DFT results

Ba3Sr3Pb2SiGe3 [C2] was studied in r2SCAN, where its ⟨d⟩ from the Si site to its 2 NNs equals 2.582 angstrom.
monoclinic Mn$_{13}$Co$_{2}$ [C2/m, No. 12] (under an applied pressure of 5 GPa) was studied in PBEsol (remark: doubtful), where its largest Co–ligand distance in the first coordination shell equals 2.438 angstrom and its ΔV/V$_{0}$ equals -2.279 %.
cubic Sr$_{2}$AlSbO$_{6}$ [Fm$\bar{3}$m, No. 225] was studied in PBEsol, where its unit-cell edge length a equals 7.775 angstrom, its density equals 5.935 g/cm^3 and its mean NN distance equals 2.085 angstrom.
VN [I41md] was studied in optB86b-vdW (remark: doubtful: the gap is so narrow that the bands may be crossed or inverted), where its computed direct gap E$_{g}$,dir equals 0.070 eV.
Within mBEEF, Rh3Zn2Sb [P-3m1] (-1.6% uniaxial strain along [11-20]) is found to have a mean density of states in a window of roughly ±0.2 eV centred on E$_{F}$ of 0.392 states/eV per atom.
MgLa2MoO6 [R-3] was studied in LAK, where its magnetic moment per atom equals 0.2 μB per atom.
Sr2TeSeV4O16 [C2/m] (at 3 GPa) was studied in HSE06, where its computed direct gap E$_{g}$,dir equals 2.320 eV.
Within r2SCAN, NbRuN [P4/nmm] is found to have a density of 9.611 g/cm^3, a mean NN distance of 2.103 angstrom, a unit-cell edge length a of 3.020 angstrom, a c-axis length of 7.879 angstrom and an average distance from the Ru site to the atoms in its nearest-neighbour shell of 2.075 angstrom.
Within mTASK, monoclinic MgMnMo$_{2}$O$_{8}$ [P2, No. 3] ((010)-plane biaxial strain: +1%) is found to have a largest single-site spin moment (m$_{max}$) of 4.627 μ_B.
trigonal Y$_{2}$Se$_{3}$ (yttrium(III) selenide) [P$\bar{3}$m1, No. 164] was studied in PBEsol, where its hole eff. mass (directional harmonic avg.) equals 0.258 m₀ and its median of the optical transition energies equals 4.258 eV.
Ti5Mn3 [P4/mmm] (on the lattice of Zr5Mn3) was studied in r2SCAN (remark: doubtful), where its spectral reflectance at 589 nm equals 45.69 %, its real refractive index (589 nm) equals 3.107, its imaginary part of the refractive index at 589 nm equals 2.453, its real refractive index (193 nm) equals 1.131 and its imaginary part of the refractive index at 193 nm equals 1.715.
Within LDA, tetragonal Pb$_{4}$SnSTe$_{4}$ [I4/mmm, No. 139] (-2.4% strain applied along the [001] axis) is found to have a mean atomic volume of 31 A^3/atom.
Within PBEsol, monoclinic InZnBi [Cm, No. 8] is found to have a mean density of states in a window of roughly ±0.2 eV centred on E$_{F}$ of 0.466 states/eV per atom.
wurtzite-stannite copper zinc silicon sulfide (+1.5% strain applied along the [010] axis) was studied in MACE-MPA-0 (machine-learned potential), where its mean atomic volume equals 19 A^3/atom. In experiments on unstrained Cu2ZnSiS4 (Pmn21), the volume is 18.26 Å³/atom (296 K, diffraction).
Within r2SCAN, TaP2 [P6/mmm] is found to have a mean density of states in a window of roughly ±0.2 eV centred on E$_{F}$ of 0.594 states/eV per atom and an average v$_{F}$ of 7.482 10⁵ m/s.
Within PET-OMat-S (machine-learned potential), MoRu4Co3 [Cmm2] is found to have an arithmetic mean of the Voigt and Reuss shear moduli of 128.2 GPa, an isotropic Young's modulus in the Voigt–Reuss–Hill (VRH) scheme of 326.7 GPa, a ν$_{VRH}$ of 0.274, a v$_{L}$ (polycrystal) of 6.130 km s⁻¹, a polycrystalline shear wave velocity of 3.421 km s⁻¹ and a Debye temperature (elastic) of 484.4 K.
Within PBEsol, monoclinic Lu$_{2}$OS$_{2}$ [P2$_{1}$/c, No. 14] is found to have a computed bandgap of 2.6 eV.
tetragonal Ta$_{5}$VPt$_{2}$ [P$\bar{4}$m2, No. 115] (ferromagnetic configuration) was studied in PBEsol, where its magnetic moment per atom equals 0.1 μB per atom.
tetragonal Pt$_{5}$Ag [P4/mmm, No. 123] ((100)-plane biaxial strain: -0.8%) was studied in HSE06, where its mean density of states in a window of roughly ±0.2 eV centred on E$_{F}$ equals 0.878 states/eV per atom, its elastic strain energy equals 2.093 meV per atom and its direction-averaged in-plane stress σ$_{ip}$ (positive for tension) equals -2.417 GPa.
Within HSE06+SOC, orthorhombic Li$_{3}$NpO$_{4}$ [Fmmm, No. 69] is found to have a computed bandgap of 2.6 eV.
orthorhombic CO$_{2}$ (carbon dioxide) [Cmce, No. 64] was studied in LDA, where its arithmetic mean of the Voigt and Reuss shear moduli equals 6.86 GPa, its isotropic Young's modulus in the Voigt–Reuss–Hill (VRH) scheme equals 17.97 GPa and its ν$_{VRH}$ equals 0.310. Measurements on CO2 (Pa-3) find a Poisson's ratio of 0.26 (80 K). Measurements on CO2 (solid, Pa-3) find a Young's modulus of 13.12 GPa (80 K).
monoclinic In$_{4}$S$_{4}$SeTe [C2/m, No. 12] was studied in r2SCAN (remark: doubtful: it includes the strain energy of another functional's geometry), where its ΔH$_{f}$ equals -0.2 eV atom⁻¹.
Within OFR2, orthorhombic Mo$_{2}$CAs [Pmm2, No. 25] is found to have a mean density of states in a window of roughly ±0.4 eV centred on E$_{F}$ of 0.467 states/eV per atom.
T′-lanthanum cuprate [I4/mmm, No. 139] (applied [001]–[110] shear of +5.4%) was studied in PET-OMat-S (machine-learned potential), where its elastic strain energy equals 5.069 meV per atom and its stress in shear equals 2.061 GPa.
Within rev-vdW-DF2, trigonal CoNiCl$_{6}$ [P$\bar{3}$1m, No. 162] (+2% strain applied along the [0001] axis) is found to have a computed bandgap of 0.0 eV.
Within PBEsol, hexagonal TiCr$_{2}$AlC$_{2}$ (chromium titanium aluminum carbide) [P6$_{3}$/mmc, No. 194] (under an applied pressure of 5 GPa) is found to have a mean density of states in a window of roughly ±0.4 eV centred on E$_{F}$ of 0.697 states/eV per atom, a spin polarization near the Fermi level of 6.39 % and a largest single-site spin moment (m$_{max}$) of 0.345 μ_B.
Within r2SCAN, orthorhombic AuIn$_{2}$ [Pnma, No. 62] ((010)-plane biaxial strain: -1%) is found to have a mean density of states in a window of roughly ±0.4 eV centred on E$_{F}$ of 0.378 states/eV per atom and a direction-averaged in-plane stress σ$_{ip}$ (positive for tension) of -0.908 GPa.
MoMg6 [Fm-3m] was studied in PET-OMat-S (machine-learned potential), where its arithmetic mean of the Voigt and Reuss shear moduli equals 31.60 GPa, its isotropic Young's modulus in the Voigt–Reuss–Hill (VRH) scheme equals 76.96 GPa, its elastic stiffness coefficient c$_{11}$ equals 71.29 GPa, its elastic stiffness coefficient c$_{12}$ equals 32.51 GPa, its elastic stiffness coefficient c$_{44}$ equals 43.84 GPa and its ν$_{VRH}$ equals 0.218.
cubic MnCo [Pm$\bar{3}$m, No. 221] (+4.5% strain applied along the [001] axis) was studied in LDA, where its magnetic moment per atom equals 1.9 μB per atom.
ScNbO4 [P-4m2] was studied in WC (remark: doubtful: it includes the strain energy of another functional's geometry), where its ΔH$_{f}$ equals -3.1 eV atom⁻¹.
Within r2SCAN, tetragonal Fe$_{3}$B$_{2}$ [P4/mbm, No. 127] (under an applied pressure of 6 GPa) is found to have a mean density of states in a window of roughly ±0.2 eV centred on E$_{F}$ of 0.427 states/eV per atom, a spin polarization near the Fermi level of -23.46 % and a largest single-site spin moment (m$_{max}$) of 2.508 μ_B.
Within MS2, orthorhombic NbGe [Immm, No. 71] is found to have a computed bandgap of 0.0 eV.